Computed values

Q: What does HSE06 give for Cu2HgGeTeSe3 in Cm, no. 8?
A: The calculated E_gap is 0.46 eV.

Task: estimate the HSE06 result for Sc8RuV7O32 in C2.
Answer: calculated E_gap 2.42 eV

Q: What does r2SCAN+rVV10 give for ScInTe3 in R3m?
A: The calculated E_gap is 0.67 eV.

Task: estimate the r2SCAN0 result for MgSnF6 in Fm-3m.
Answer: calculated E_gap 9.21 eV

Q: What does HSE06 give for CaIn2Se4 in R-3m, no. 166?
A: The calculated E_gap is 0.85 eV.

Q: What does HSE06 give for Mg2GaPN4 in Pmn21, no. 31?
A: The calculated E_gap is 4.07 eV.

Task: estimate the HSE06 result for ditungsten pentoxide in Cmmm, no. 65.
Answer: calculated E_gap 0.00 eV

Task: estimate the r2SCAN+D4 result for TbBi2O4Cl in P4/mmm, no. 123 (remark: 4f levels left out).
Answer: calculated E_gap 1.84 eV

Q: What does r²SCAN give for Sc3AlO6 in Ia-3, no. 206?
A: The calculated E_gap is 3.69 eV.

In the lab, InGaS3 (P61) shows a band gap of 2.73 eV (imaging spectroscopic ellipsometry).
Task: estimate the HSE06 result for InGaS3 in P61, no. 169.
Answer: calculated E_gap 3.17 eV

Task: estimate the HSE06 result for Ca3AlN3 in P21/c, no. 14.
Answer: calculated E_gap 3.70 eV

Q: What does HSE06 give for Na3SiO3(NH2) in P-1, no. 2?
A: The calculated E_gap is 5.41 eV.